Calculated properties

At the PET-OMAD-S (machine-learned potential) level, monoclinic ZrPt3Si3Ge (No. 6) (+2% biaxial strain in the (001) plane) shows a volume of 15.9 Å³ per atom.
At the LDA level, monoclinic Al2B3N3P2 (No. 8) (at 10 GPa) shows a calculated band gap of 0.60 eV.
At the PBEsol level, tetragonal chromium titanium nitride CrTiN2 (No. 123) (+3.6% uniaxial strain along [001], other dimensions held) shows a net magnetic moment of 0.61 μB per atom.
Experimentally, HfCl4 (P2/c) has a = 6.327, b = 7.377, c = 6.2 Å (diffraction, on the paper's own axes). Experimentally, unstrained HfCl4 (P2/c) has a density of 3.9 g/cm³. According to PBE+D3(BJ), monoclinic HfCl4 (hafnium tetrachloride) (No. 13) (+1.5% biaxial strain in the (001) plane) has a lattice constant a of 6.401 Å, a lattice constant b of 7.498 Å, a lattice constant c of 6.161 Å, a density of 3.814 g/cm³, a mean distance to the nearest neighbour of 2.376 Å and a shortest distance from Cl to its first shell of neighbours of 2.309 Å.
According to PBEsol, monoclinic cadmium indium aluminum oxide Cd2InAl3O8 (No. 8) (+4.5% biaxial strain in the (001) plane) has a volume of 11.9 Å³ per atom.
At the MACE-MPA-0 (machine-learned potential) level, ZrVMn (Imma) (remark: without LO-TO splitting) shows a highest zone-center phonon frequency of 264 cm⁻¹.
Experimentally, unstrained Ca2ZnN2 (I4/mmm) has a volume of 16.26 Å³/atom (diffraction). At the PBEsol level, Ca2ZnN2 (I4/mmm) (+2.4% biaxial strain in the (001) plane) shows a volume of 16.3 Å³ per atom.
At the r2SCAN level, monoclinic ZrHfCN (No. 8) shows a mean distance from the Zr site to its 6 nearest neighbours of 2.314 Å.
According to AM05, hexagonal magnesium scandium carbide MgSc2C2 (No. 187) (-1% biaxial strain in the (0001) plane) (remark: without LO-TO splitting) has a highest zone-center phonon frequency of 619 cm⁻¹.
As measured, unstrained Cu2HgSnSe4 (I-42m) has a volume of 24.25 Å³/atom (diffraction). According to r2SCAN, stannite Cu2HgSnSe4 (No. 121) (+4.5% uniaxial strain along [001]) has a volume of 24.9 Å³ per atom.
According to r2SCAN, tetragonal strontium ruthenium tin oxide Sr2RuSnO6 (No. 87) (remark: doubtful: it includes the strain energy of another functional's geometry) has a formation energy of -2.22 eV per atom.
According to PBEsol, alpha-B (R-3m) (+3% uniaxial strain along [1-100], other dimensions held) has an energy relative to the unstrained cell of 8.743 meV/atom and a uniaxial stress, positive in tension of 12.79 GPa.
According to WC, tetragonal ordered Sc0.5Ga0.5N (No. 123) (-2.4% uniaxial strain along [100]) has a volume of 10.3 Å³ per atom.
As measured, GaTe0.5Se0.5 (alloy, monoclinic, C2/m) has a band gap of 1.8 eV (nanostructure, photoluminescence). According to PBE+D3(BJ), rhombohedral ordered GaTe0.5Se0.5 (No. 160) (+2% biaxial strain in the (0001) plane) has a calculated smallest direct gap of 0.276 eV.
At the rigid-ion Morse (force field) level, cubic ordered Mg0.75Zn0.25O (No. 221) (+2.4% uniaxial strain along [111]) shows an energy relative to the unstrained cell of 4.597 meV/atom and a uniaxial stress, positive in tension of 6.598 GPa.
According to SCAN, monoclinic In3GaP2As2 (No. 8) has a calculated smallest direct gap of 0.180 eV.
According to PBEsol, In2O3 (R-3) has an elastic constant C33 of 164.1 GPa, an elastic constant C44 of 46.66 GPa, a Poisson's ratio (Hill average) of 0.301, a longitudinal speed of sound in a polycrystal of 5.549 km/s, a transverse speed of sound in a polycrystal of 2.958 km/s and an elastic Debye temperature of 413.4 K.
At the r2SCAN level, rhombohedral magnesium zinc tin oxide MgZnSn2O6 (No. 146) shows a hole mass (harmonic mean over directions) of 2.089 m_e.
According to HSE06@PBE, spinel magnesium gallate (No. 227) (-2% biaxial strain in the (001) plane) has a calculated smallest direct gap of 5.042 eV.
At the PBE level, Hf2VN3 (I4/mmm) (remark: doubtful) shows a volume of 11.1 Å³ per atom.
In experiments on InN (P63mc), the bulk modulus is 144 GPa (wurtzite, X-ray diffraction). At the rSCAN level, wurtzite InN (P63mc) shows a bulk modulus of 143 GPa.
According to LAK, orthorhombic Ru3Ni intermetallic (No. 47) has a calculated band gap of 0.00 eV.
At the PBE level, monoclinic Sn2GeSiO8 (No. 10) (+2.25% biaxial strain in the (001) plane, other dimensions held) shows a mean electron effective mass of 0.18 electron masses.
At the r2SCAN+rVV10 level, tetragonal strontium cadmium germanide SrCd2Ge2 (No. 139) (on the lattice of SrZn2Ge2) shows a density of states within about 0.2 eV of the Fermi level of 0.244 states/eV per atom.